How well do first-principles methods describe ZnS (R3m)?

### Volume
| source | value | notes |
|---|---|---|
| r2SCAN meta-GGA | 19.57 Å³/atom | calculated |
| r²SCAN+rVV10 | 19.34 Å³/atom | calculated |
| lab | 19.78 Å³/atom | 48-layer polytype, diffraction |